Computed values

compound & symmetry & system & method & remark & estimated photon energy of 5d → 4f emission from trivalent cerium [eV] \\
\hline
Br$_3$I$_3$LaY & R3 & - & an estimate of Ce³⁺'s light (r²SCAN+U ΔSCF and a learned potential's force constants, scaled to measurement) & - & 3.21 \\
NaCaPO4 & Pnma & - & an estimate of Ce³⁺'s light (PBEsol ΔSCF and a learned potential's force constants, scaled to measurement) & - & 3.42 \\
CaY4Mg3Al4Hf4O24 & I-4 & - & an estimate of Ce³⁺'s light (PBEsol ΔSCF and a learned potential's force constants, scaled to measurement) & - & 3.02 \\
AlCa$_2$FO$_4$Sr & I4/mcm & - & an estimate of Ce³⁺'s light (PBEsol ΔSCF and a learned potential's force constants, scaled to measurement) & - & 2.96 \\
Ba$_3$HfO$_5$ & I4/mcm & - & an estimate of Ce³⁺'s light (r²SCAN+U ΔSCF and a learned potential's force constants, scaled to measurement) & in a strongly distorted host & 2.17 \\
Sr$_2$SiO$_4$ (distrontium silicate) & Pnma & - & an estimate of Ce³⁺'s light (r²SCAN+U ΔSCF and a learned potential's force constants, scaled to measurement) & - & 2.08 \\
CaHf$_7$O$_{15}$ & P1 & - & an estimate of Ce³⁺'s light (PBEsol ΔSCF and a learned potential's force constants, scaled to measurement) & - & 2.61 \\
Ba$_2$H$_2$LuO$_4$Sc & P3$_1$21 & - & an estimate of Ce³⁺'s light (r²SCAN+U ΔSCF and a learned potential's force constants, scaled to measurement) & - & 1.64 \\
Rb3Ca2TaO6 & C2/m & - & an estimate of Ce³⁺'s light (PBEsol ΔSCF and a learned potential's force constants, scaled to measurement) & - & 2.02 \\
Cl$_2$LaN$_3$Si$_2$ & R32 & - & an estimate of Ce³⁺'s light (r²SCAN+U ΔSCF and a learned potential's force constants, scaled to measurement) & - & 3.17 \\
O$_4$SSiY$_2$ & Pbcm & - & an estimate of Ce³⁺'s light (PBEsol ΔSCF and a learned potential's force constants, scaled to measurement) & - & 3.32 \\
LaGdO$_3$ (lanthanum gadolinium oxide) & Pnma & site: Gd & an estimate of Ce³⁺'s light (r²SCAN+U ΔSCF and a learned potential's force constants, scaled to measurement) & - & 2.24 \\
CaMgW2O8 & P21/c & - & an estimate of Ce³⁺'s light (PBEsol ΔSCF and a learned potential's force constants, scaled to measurement) & - & 3.15 \\
Cs$_2$F$_5$GdHNa & P3m1 & - & an estimate of Ce³⁺'s light (r²SCAN+U ΔSCF and a learned potential's force constants, scaled to measurement) & - & 2.63 \\
Gd3Al5O12 & Ia-3d & - & an estimate of Ce³⁺'s light (r²SCAN+U ΔSCF and a learned potential's force constants, scaled to measurement) & - & 2.16 \\
Ca$_5$N$_6$Si$_2$ & C2/m & - & an estimate of Ce³⁺'s light (r²SCAN+U ΔSCF and a learned potential's force constants, scaled to measurement) & in a strongly distorted host & 1.70 \\
Lu$_3$O$_6$Y & Ia$\bar{3}$ & - & an estimate of Ce³⁺'s light (r²SCAN+U ΔSCF and a learned potential's force constants, scaled to measurement) & - & 2.03 \\
Al$_8$Ba$_8$NO$_{39}$Sr$_7$Y$_9$ & Pm & site: Y1 & an estimate of Ce³⁺'s light (PBEsol ΔSCF and a learned potential's force constants, scaled to measurement) & - & 2.23 \\
LiSr2Mg2AlN4 & P21/m & - & an estimate of Ce³⁺'s light (r²SCAN+U ΔSCF and a learned potential's force constants, scaled to measurement) & - & 1.67 \\
hingganite-(Y) (BeHO$_5$SiY) & - & - & an estimate of Ce³⁺'s light (r²SCAN+U ΔSCF and a learned potential's force constants, scaled to measurement) & - & 3.35 \\
LaAlTeO6 & P-31c & - & an estimate of Ce³⁺'s light (r²SCAN+U ΔSCF and a learned potential's force constants, scaled to measurement) & - & 3.22 \\
CaAl$_2$S$_4$ (calcium thioaluminate) & Fddd & - & an estimate of Ce³⁺'s light (r²SCAN+U ΔSCF and a learned potential's force constants, scaled to measurement) & - & 2.90 \\
Li10BaLa4Al4SiO20 & Cm & - & an estimate of Ce³⁺'s light (PBEsol ΔSCF and a learned potential's force constants, scaled to measurement) & - & 2.85 \\
GdHO & F-43m & - & an estimate of Ce³⁺'s light (PBEsol ΔSCF and a learned potential's force constants, scaled to measurement) & - & 2.32 \\
GdO$_4$Rb$_2$Sc & P2/m & - & an estimate of Ce³⁺'s light (r²SCAN+U ΔSCF and a learned potential's force constants, scaled to measurement) & - & 1.66 \\
MgO$_4$SiSr & Pnma & - & an estimate of Ce³⁺'s light (r²SCAN+U ΔSCF and a learned potential's force constants, scaled to measurement) & - & 3.12 \\
Cs3Gd2I9 & P63/mmc & - & an estimate of Ce³⁺'s light (PBEsol ΔSCF and a learned potential's force constants, scaled to measurement) & - & 2.72 \\
FGa$_2$LuMgSe$_6$Sr & P312 & - & an estimate of Ce³⁺'s light (r²SCAN+U ΔSCF and a learned potential's force constants, scaled to measurement) & - & 2.19 \\
Ba$_5$H$_{18}$Mg$_3$Na$_2$ & R$\bar{3}$ & - & an estimate of Ce³⁺'s light (r²SCAN+U ΔSCF and a learned potential's force constants, scaled to measurement) & - & 2.01 \\
Rb2GdThO3N & Pm & - & an estimate of Ce³⁺'s light (r²SCAN+U ΔSCF and a learned potential's force constants, scaled to measurement) & - & 1.78 \\
benitoite-type BaO$_9$Si$_4$ & - & - & an estimate of Ce³⁺'s light (PBEsol ΔSCF and a learned potential's force constants, scaled to measurement) & - & 3.47 \\
Li4Sr3Si2N6 & C2/m & site: Sr1 & an estimate of Ce³⁺'s light (PBEsol ΔSCF and a learned potential's force constants, scaled to measurement) & - & 2.39 \\